DFT results

orthorhombic BiCu3S3 [P2_12_12_1], (001) slab; r²SCAN+rVV10; surface energy 0.6 J/m2
Sr2InAl3 [Cm], (20-1) surface; r²SCAN; surface energy 0.7 J/m2
triclinic Mn5Ge [P-1], elements: metals; r²SCAN; energy of the cheapest swap of two unlike atoms -0.08 eV
orthorhombic Pd2PtBi [Pmma]; r²SCAN; net moment 0.0 μB/atom
monoclinic Co19Si8B4 [C2], (001) slab; r²SCAN; surface energy 2.3 J/m2
FeCo4Ga3 [P4/mmm]; r²SCAN; bulk modulus 186 GPa
tetragonal Cu3GaTe4 [I-42m]; r²SCAN+rVV10; theoretical band gap 0.0 eV
ZnInGaO4 [R3m]; HSE06; theoretical least direct gap 3.01 eV; theoretical band gap with spin-orbit coupling 3.00 eV; vs measured: ZnInGaO4 (R-3m): band gap = 3.27 eV (powder, optical gap)